Computed values

Task: estimate the DFT-r2SCAN result for Mg2CdZnSe4 (Pm, no. 6).
Answer: average volume per atom 26.0 Å3/atom

Q: What does r2SCAN+rVV10 give for SiC3 (P-6m2, no. 187)?
A: The average volume per atom is 12.4 Å3/atom.

Task: estimate the PBE+D3(BJ) result for Mo2Nb2S7Se (P3m1, no. 156).
Answer: average volume per atom 18.2 Å3/atom

Task: estimate the DFT-PBE result for Ba2ZrTe4 (I4/mmm, no. 139) (-0.8% biaxial strain in the (001) plane).
Answer: average volume per atom 39.2 Å3/atom

Q: What does PET-OMAD-S (machine-learned potential) give for WSnO4 (Pnna, no. 52) (-1% biaxial strain in the (100) plane)?
A: The average volume per atom is 13.4 Å3/atom.
When unstrained WSnO4 (Pnna) is measured, the volume is 13.65 Å³/atom (diffraction).

Q: What does MACE-MPA-0+D3(BJ) (machine-learned potential) give for BaSnHfTiO6 (F-43m, no. 216)?
A: The average volume per atom is 13.4 Å3/atom.

Task: estimate the DFT-r2SCAN result for TaGe2 (P6222, no. 180) (-0.5% uniaxial strain along [0001]).
Answer: average volume per atom 16.0 Å3/atom
Measurements on unstrained TaGe2 (P6222) find a volume of 15.79 Å³/atom (diffraction).

Task: estimate the DFT-PBEsol result for AgSbS2 (Pmmm, no. 47) (+2.4% biaxial strain in the (001) plane).
Answer: average volume per atom 24.4 Å3/atom
As measured, unstrained AgSbS2 (C2/c) has a volume of 23.17 Å³/atom (diffraction).

Task: estimate the DFT (LDA) result for chalcopyrite CuGaSe2 (I-42d) (+0.75% biaxial strain in the (001) plane).
Answer: average volume per atom 21.1 Å3/atom
As measured, unstrained CuGaSe2 (I-42d) has a volume of 21.76 Å³/atom (293 K, diffraction).

Task: estimate the PET-OMat-S (machine-learned potential) result for Pt2GeSi (Pmc21) (-2% biaxial strain in the (001) plane).
Answer: average volume per atom 15.9 Å3/atom

Task: estimate the DFT-PBE result for Ba2TiRuO6 (P4/mmm, no. 123).
Answer: average volume per atom 13.1 Å3/atom

Task: estimate the PET-OMat-S+D3(BJ) (machine-learned potential) result for LaBiFe2O6 (R3, no. 146).
Answer: average volume per atom 12.4 Å3/atom

Task: estimate the PET-OMat-S (machine-learned potential) result for cristobalite-like BPO4 (-3% biaxial strain in the (001) plane).
Answer: average volume per atom 10.5 Å3/atom
Experiment gives unstrained BPO4 (I-4) a volume of 10.38 Å³/atom (diffraction).

Q: What does MACE-MPA-0 (machine-learned potential) give for Ti2CSi (R-3m, no. 166) (at 2 GPa)?
A: The average volume per atom is 12.9 Å3/atom.

Task: estimate the PBE+D3(BJ) result for BiI (Pm-3m).
Answer: average volume per atom 31.5 Å3/atom
Experiment gives BiI (C2/m) a volume of 39.31 Å³/atom (diffraction).

Task: estimate the rVV10 result for hcp Al (P63/mmc) (-0.5% biaxial strain in the (0001) plane).
Answer: average volume per atom 16.4 Å3/atom
Experimentally, unstrained Al (Fm-3m) has a volume of 16.60 Å³/atom (diffraction).

Q: What does DFT-PBEsol give for Zn2SSe (P-4m2, no. 115)?
A: The average volume per atom is 20.8 Å3/atom.

Q: What does MACE-MPA-0 (machine-learned potential) give for delta-WN (P-6m2, no. 187)?
A: The average volume per atom is 9.8 Å3/atom.
In experiments on it, the volume is 10.23 Å³/atom (diffraction).

Q: What does PET-OMAD-S (machine-learned potential) give for Al6AsP2Sb3 (Cm, no. 8) (-0.8% uniaxial strain along [001])?
A: The average volume per atom is 24.9 Å3/atom.

Task: estimate the PET-MAD-S 1.6 (machine-learned potential) result for HfTi3Si4 (Pmn21, no. 31).
Answer: average volume per atom 15.4 Å3/atom

Task: estimate the r2SCAN+D3(BJ) result for Sn2GeSi (R3m, no. 160) (-3% uniaxial strain along [0001]).
Answer: average volume per atom 27.5 Å3/atom

Task: estimate the DFT-PBEsol result for MgCdGe2P4 (I-4, no. 82) (-1.2% biaxial strain in the (001) plane).
Answer: average volume per atom 21.8 Å3/atom

Q: What does DFT (LDA) give for Mg2CuGeO4 (Cm)?
A: The average volume per atom is 10.0 Å3/atom.

Q: What does BLYP give for HTaO3 (R-3c)?
A: The average volume per atom is 9.4 Å3/atom.

Task: estimate the DFT-PBEsol result for Pt3Al4 (C2/m, no. 12).
Answer: average volume per atom 17.1 Å3/atom

Task: estimate the AM05 result for bcc In.
Answer: average volume per atom 25.8 Å3/atom
In experiments on In (I4/mmm), the volume is 26.02 Å³/atom (diffraction).

Q: What does DFT-PBEsol give for FeCo2 (C2/m)?
A: The average volume per atom is 10.7 Å3/atom.

Task: estimate the DFT-PBEsol result for Sn3GeSi2N8 (Pm) (-0.75% biaxial strain in the (010) plane).
Answer: average volume per atom 13.5 Å3/atom

Task: estimate the DFT-r2SCAN result for Nb5CN4 (R-3m, no. 166).
Answer: average volume per atom 10.9 Å3/atom

Q: What does PET-OMAD-S (machine-learned potential) give for Mg2InVO6 (Cc, no. 9)?
A: The average volume per atom is 11.9 Å3/atom.

Task: estimate the DFT-PBE result for Ag3Cu3Sn2 (Pmm2, no. 25).
Answer: average volume per atom 17.1 Å3/atom

Task: estimate the DFT-PBEsol result for PbZr3O4Cl6 (Fm-3m) (at 12 GPa).
Answer: average volume per atom 15.2 Å3/atom